DFT results

r²SCAN predicts that rhombohedral K2Ca(CO3)2 in No. 166 has a hydrostatic bulk modulus of 48.0 GPa. When it is measured, the bulk modulus is 46.9 GPa (single crystal, 295 K, single-crystal and powder synchrotron XRD in a diamond anvil cell).
r²SCAN gives cubic HgAl2S4 in No. 227 a hydrostatic bulk modulus of 88.1 GPa.
r²SCAN gives orthorhombic TaRhB in No. 63 a hydrostatic bulk modulus of 265 GPa.
r2SCAN+rVV10 gives monoclinic C10H10ClNO4 in No. 11 a hydrostatic bulk modulus of 14.0 GPa.
r2SCAN+U+rVV10 predicts that orthorhombic NiPd(NH3)4(C2O4)2·4H2O in No. 23 has a hydrostatic bulk modulus of 33.2 GPa.
r²SCAN predicts that Sc4ON in Imma has a hydrostatic bulk modulus of 112 GPa.
r²SCAN gives orthorhombic Sm2SiO4Se in No. 57 a hydrostatic bulk modulus of 115 GPa.
r2SCAN+rVV10 predicts that tetragonal In2GeTe4 in No. 82 has a hydrostatic bulk modulus of 23.2 GPa.
r²SCAN predicts that tetragonal CaLaZn in No. 107 has a hydrostatic bulk modulus of 29.8 GPa.
r²SCAN predicts that monoclinic In5S5Cl in No. 11 has a hydrostatic bulk modulus of 36.2 GPa.
r2SCAN+rVV10 predicts that CsSrP in P4/nmm has a hydrostatic bulk modulus of 21.6 GPa.
r²SCAN gives LT-ZrMo2O8 a hydrostatic bulk modulus of 54.8 GPa. Experimentally, ZrMo2O8 (ε) has a bulk modulus of 74 GPa.
r2SCAN+rVV10 gives monoclinic BaSr3Zr4Se12 in No. 6 a hydrostatic bulk modulus of 51.3 GPa.
r²SCAN gives orthorhombic Ag2BiO3 in No. 34 a hydrostatic bulk modulus of 105 GPa.
r2SCAN+rVV10 predicts that tetragonal Ba2Sc2Sb2S in No. 139 has a hydrostatic bulk modulus of 42.0 GPa.
r2SCAN+rVV10 predicts that triclinic ZnGaAlTeSe3 in No. 1 has a hydrostatic bulk modulus of 43.9 GPa.
r²SCAN gives monoclinic Au2B2SeS3 in No. 5 a hydrostatic bulk modulus of 91.3 GPa.
r²SCAN predicts that monoclinic SnSi(PO4)2 in No. 12 has a hydrostatic bulk modulus of 82.2 GPa.
r²SCAN predicts that Ba4YCuW2O12 in P4/mmm has a hydrostatic bulk modulus of 130 GPa.
r²SCAN predicts that tetragonal ZrPd5Al4 in No. 123 has a hydrostatic bulk modulus of 164 GPa.
r²SCAN gives hexagonal Ba10Al3Ge7 in No. 193 a hydrostatic bulk modulus of 31.3 GPa.
r²SCAN predicts that Bi2Zr2O7 in Fd-3m has a hydrostatic bulk modulus of 166 GPa.
r²SCAN gives tetragonal La3Mg2In in No. 123 a hydrostatic bulk modulus of 35.0 GPa.
r2SCAN+rVV10 gives monoclinic CoSn3Te in No. 4 a hydrostatic bulk modulus of 64.0 GPa.